Cs2(UO2)2(SeO4)3 (P-421m): calculated and measured properties

### Volume
| source | value | notes |
|---|---|---|
| lab | 17.23 Å³/atom | 150 K, diffraction |
| r²SCAN | 17.78 Å³/atom | calculated |